With DFT (r2SCAN), we obtain for Ge₃N₄ (P6₃/m) a density of 5.08 g/cm³, an energy above competing phases of 50 meV/atom and a cohesive energy of 4.51 eV/atom. Measurements on Ge3N4 (rhombohedral, R-3) find a density of 5.25 g/cm³ (pycnometry). Calculations on a RbNb₃Mo₂O₁₄(100) slab (Imm2) with DFT (r2SCAN) yield an ionization energy of 6.27 eV. With DFT (r2SCAN), we obtain for the (10-1) surface of NiIrP6 (C2/m) a surface energy of 1.15 J/m². With hybrid DFT (HSE06), we obtain for orthorhombic BaCu₂Se₂ a calculated least direct gap of 1.69 eV. Experimentally, it has a band gap of 1.63 eV (diffuse reflectance).